RbCsPtF6 [P312] was studied in SOGGA, where its hole mass (harmonic mean over directions) equals 7.434 m_e.
thortveitite (O<sub>7</sub>Sc<sub>2</sub>Si<sub>2</sub>) [#12] (+1% strain along [001], no Poisson relaxation) was studied in HSE06+BSE, where its binding energy of the lowest direct exciton equals 1.149 eV, its energy of the lowest bright exciton equals 5.769 eV and its refractive index at 589 nm with excitons equals 1.871. In the lab, unstrained O7Sc2Si2 (thortveitite, C2/m) shows a refractive index of 1.809 (single crystal, at 589 nm, greatest principal value).
Within HSE06, AlO<sub>4</sub>W [#65] (ε_[001] = -4.5%, uniaxial) is found to have a volume of 9.6 Å³/atom. In the lab, unstrained AlO4W (C2/m) shows a volume of 9.78 Å³/atom (diffraction).
Within r2SCAN-L, Ni<sub>2</sub>STe [#115] is found to have a volume of 18.8 Å³/atom.
Within PET-OMAD-S (machine-learned potential), C<sub>4</sub>CdN<sub>8</sub>Sr<sub>3</sub> [#166] is found to have an elastic constant C44 of 8.50 GPa, a highest zone-centre vibration of the computed cell of 2047 cm⁻¹, an energy of mixing from CdCN2 and SrCN2 in the R-3m structure of 17.15 meV/atom and a Poisson's ratio (Hill average) of 0.377.
Na2IrNi [R3m] was studied in PBEsol+SOC, where its density of states within about 0.2 eV of the Fermi level equals 0.890 states/eV per atom, its largest spin moment on one atom equals 0.533 μB and its largest orbital moment on one atom, in size equals 0.066 μB.
AgZnAsO4 [I-4] (+0.75% biaxial strain in the (001) plane) was studied in PBEsol, where its static dielectric constant equals 8.7.
Within r²SCAN, Ag2HgPbSTe3 [Cm] (remark: without LO-TO splitting) is found to have a highest zone-center phonon of 242 cm-1.
Li2SnGeS4 [Cm] was studied in PBEsol (remark: doubtful), where its hole mass (harmonic mean over directions) equals 0.789 m_e.
HgZn2Se3 [C2] was studied in r²SCAN, where its density equals 6.925 g/cm³, its mean distance to the nearest neighbour equals 2.483 Å, its lattice constant a equals 7.237 Å, its lattice constant b equals 3.961 Å, its lattice constant c equals 9.535 Å and its β of the conventional cell equals 94.43 °.
Within mBEEF, MnO<sub>3</sub>Pt [#148] is found to have a magnetic moment of 0.00 μB/atom.
Within PBEsol, Cs<sub>2</sub>Li<sub>4</sub>PSb [#25] is found to have a calculated smallest direct gap of 0.697 eV.